When Cs2ZnGe3Se8 (P212121) is calculated with optB86b-vdW, the a-axis lattice constant is 7.586 Å, the cell length b is 12.388 Å and the length of lattice vector c is 17.791 Å. Experiment gives it a = 7.576, b = 12.619, c = 17.654 Å (293 K, diffraction, on the paper's own axes). When alpha-As2Te3 (C2/m) is calculated with r²SCAN0, the a-axis lattice constant is 15.202 Å, the cell length b is 3.975 Å, the length of lattice vector c is 10.268 Å and the β is 92.62 degrees. Experimentally, it has a = 14.4 Å (300 K, on the paper's own axes). We ran DFT (PBEsol) on Cd$_{3}$Cs$_{2}$Te$_{4}$ (Ibam, no. 72) and found that its theoretical bandgap energy is 1.56 eV. In experiments on it, the band gap is 2.45 eV (direct). We ran MS2 on BiAgCs$_{2}$Cl$_{6}$ double perovskite (Fm-3m, no. 225) and found that its bulk modulus B is 27 GPa. When AlI$_{3}$ (P2$_{1}$/c, no. 14) is calculated with DFT (r2SCAN), the volume per atom is 45.4 Å³/atom. In experiments on AlI3 (P21/c), the volume is 41.17 Å³/atom (diffraction). We ran DFT (r2SCAN) on Nb$_{2}$K$_{3}$AsSe$_{11}$ (Cc, no. 9) and found that its theoretical bandgap energy is 1.47 eV. When antifluorite Li$_{2}$Se is calculated with PBE+D3, the theoretical minimum vertical gap between the valence and conduction bands is 3.71 eV. When cotunnite-type SnCl$_{2}$ (Pnma, no. 62) is calculated with hybrid DFT (HSE06), the volume per atom is 30.2 Å³/atom. Experimentally, it has a volume of 26.49 Å³/atom (diffraction). We ran r²SCAN+rVV10 on chalcopyrite SnZnAs$_{2}$ and found that its v$_{L}$ is 4.50 km s⁻¹, its transverse sound velocity is 2.53 km s⁻¹ and its Debye temp. is 284 K. When SnZnAs2 (I-42d) is measured, the transverse speed of sound is 2.49 km/s and the Debye temperature is 271 K (from data near 4 K, thermal conductivity). We ran revPBE+D3 on gray As (R-3m) and found that its c$_{33}$ is 74.6 GPa, its c$_{44}$ is 70.0 GPa and its c$_{66}$ is 63.2 GPa. In experiments on it, the C33 is 59.1 GPa (α-As), the C44 is 22.5 GPa (trigonal, single crystal, 298 K) and the C66 is 50 GPa (single crystal, ultrasonic pulse echo). When CdI2-type CoBr$_{2}$ (on the r2SCAN+D4 structure) is calculated with hybrid DFT (HSE06) (remark: on the structure from r²SCAN+D4), the ε$_{inf}$ is 4.02. We ran r²SCANh on Sr$_{4}$V$_{2}$O$_{21}$Se$_{6}$ (Fdd2, no. 43) and found that its volume per atom is 15.0 Å³/atom. Experimentally, it has a volume of 14.90 Å³/atom (296 K, diffraction).